At the r2SCAN+rVV10 level, skutterudite cobalt triarsenide (Im-3, cubic) shows a theoretical bandgap of 0.2 eV. Experiment gives it a band gap of 0.25 eV (skutterudite, approximate). According to BLYP, Ca2AlTaO6 (P21/c) has a theoretical bandgap of 4.2 eV. According to r2SCANh, InPS4 (I-4, tetragonal) (using the r²SCAN-relaxed structure) has a theoretical bandgap of 3.5 eV. Experimentally, InPS4 (I-4) has a band gap of 3.44 eV. At the PBE0 level, Cs3Nb2AsSe11 (Cc, monoclinic) shows a theoretical bandgap of 2.7 eV. According to HSE06 with spin-orbit coupling, alpha-beryllium oxide (using the r²SCAN-relaxed structure) has a theoretical bandgap of 9.6 eV. In the lab, it shows a band gap of 10.6 eV (wurtzite). According to revPBE+D3, CsDyZnTe3 (Cmcm, orthorhombic) (remark: 4f levels left out) has a theoretical bandgap of 1.4 eV. Measurements on CsDyZnTe3 (Cmcm) find a band gap of 2.12 eV (approximate value). At the r2SCANh level, wurtz-stannite copper zinc silicon sulfide shows a theoretical bandgap of 2.5 eV. As measured, Cu2ZnSiS4 (Pmn21) has a band gap of 3.04 eV (orthorhombic, wurtzite-derived). At the r2SCAN0 level, perovskite holmium cobaltite (remark: 4f levels left out) shows a theoretical bandgap of 4.6 eV. According to DFT (LDA), chalcopyrite silver gallium telluride has a theoretical bandgap of 0.3 eV. Experimentally, AgGaTe2 (I-42d) has a band gap of 1.32 eV. At the DD-r2SCANH with spin-orbit coupling level, monoclinic gallium(III) selenide (using the r²SCAN-relaxed structure) shows a theoretical bandgap of 2.4 eV. As measured, it has a band gap of 2.04 eV (β, 77 K, indirect, electroabsorption). According to r2SCAN with spin-orbit coupling, niobium pentaiodide (P-1, triclinic) (after r2SCAN+rVV10 structural relaxation) has a theoretical bandgap of 0.6 eV. In the lab, NbI5 (phase not stated) shows a band gap of 1.0 eV. At the LC-ωPBE level, corundum-type rhodium(III) oxide (using the r²SCAN-relaxed structure) shows a theoretical bandgap of 8.3 eV. When it is measured, the band gap is 1.4 eV (I). According to G₀W₀@HSE06, Hg3Se2Br2 (C2/m, monoclinic) (after r2SCAN+rVV10 structural relaxation) has a theoretical bandgap of 2.9 eV. Experimentally, Hg3Se2Br2 (C2/m) has a band gap of 2.22 eV (direct). At the HSE06 with spin-orbit coupling level, gamma-CuBr (F-43m) (on the r2SCAN structure) shows a theoretical bandgap of 2.1 eV. Experiment gives it a band gap of 2.91 eV (γ, 298 K, direct). At the QSGW with the vertex level, chalcopyrite CdSnP2 (I-42d) (on the r2SCAN+rVV10 structure) shows a theoretical bandgap of 1.2 eV. In the lab, it shows a band gap of 1.17 eV (chalcopyrite). According to revTPSS, rock-salt calcium telluride has a theoretical bandgap of 1.6 eV. In experiments on it, the optical gap is 4.1 eV. According to DFT (r2SCAN), wurtz-stannite AgCd2GaS4 has a theoretical bandgap of 1.6 eV. Experimentally, it has a band gap of 2.15 eV (300 K). According to r2SCAN+rVV10, bixbyite lutetium oxide has a theoretical bandgap of 4.0 eV. Experiment gives it a band gap of 5.8 eV (cubic). According to HSE06+D3, orthorhombic perovskite terbium orthoferrite (remark: 4f levels left out) has a theoretical bandgap of 3.6 eV. At the hybrid DFT (HSE06) level, CsLaP4O12 (P21, monoclinic) shows a theoretical bandgap of 7.2 eV. At the G₀W₀@HSE06 level, gallium phosphide (using the r²SCAN-relaxed structure) shows a theoretical bandgap of 2.5 eV. When it is measured, the band gap is 2.24 eV (sphalerite, 298 K). At the HSE06+D3 level, ammonium chloride phase III shows a theoretical bandgap of 6.6 eV. According to B3LYP, La3LuSe6 (Pnnm) has a theoretical bandgap of 1.8 eV. When it is measured, the band gap is 1.26 eV (powder, diffuse reflectance). According to hybrid DFT (HSE06), NdTe2 (P4/nmm) (on the r2SCAN+rVV10 structure) (remark: 4f levels left out) has a theoretical bandgap of 0.0 eV. In the lab, NdTe2 (P4/nmm) shows a band gap of 0.48 eV. At the CAM-B3LYP level, chalcopyrite cadmium germanium phosphide (using the r²SCAN-relaxed structure) shows a theoretical bandgap of 4.0 eV. Experiment gives it a band gap of 1.72 eV (chalcopyrite). At the PBE0 level, Na6Si3OS8 (P21/c, monoclinic) (using the r²SCAN-relaxed structure) shows a theoretical bandgap of 5.3 eV. In experiments on Na6Si3OS8 (monoclinic), the band gap is 3.57 eV. According to DFT (r2SCAN), nickel orthosilicate (Fd-3m, cubic) has a theoretical bandgap of 2.6 eV. According to PBE0, potassium disilicate (Cc, monoclinic) has a theoretical bandgap of 6.8 eV. At the QSGW level, B2 thallium bromide (after r2SCAN+rVV10 structural relaxation) shows a theoretical bandgap of 3.8 eV. As measured, it has a band gap of 2.68 eV. According to hybrid DFT (HSE06), monoclinic zinc diarsenide (using the r²SCAN-relaxed structure) has a theoretical bandgap of 0.9 eV. Experiment gives ZnAs2 (P21/c) a band gap of 1.05 eV (a direct gap, at an unstated temperature, from exciton absorption spectra). At the AM05 level, rock-salt lead selenide (Fm-3m, cubic) shows a theoretical bandgap of 0.3 eV. Experiment gives it a band gap of 0.27 eV (halite). According to evGW0, CsGeB3O7 (Pna21, orthorhombic) (using the r²SCAN-relaxed structure) has a theoretical bandgap of 8.7 eV. In the lab, it shows a band gap of 5.76 eV.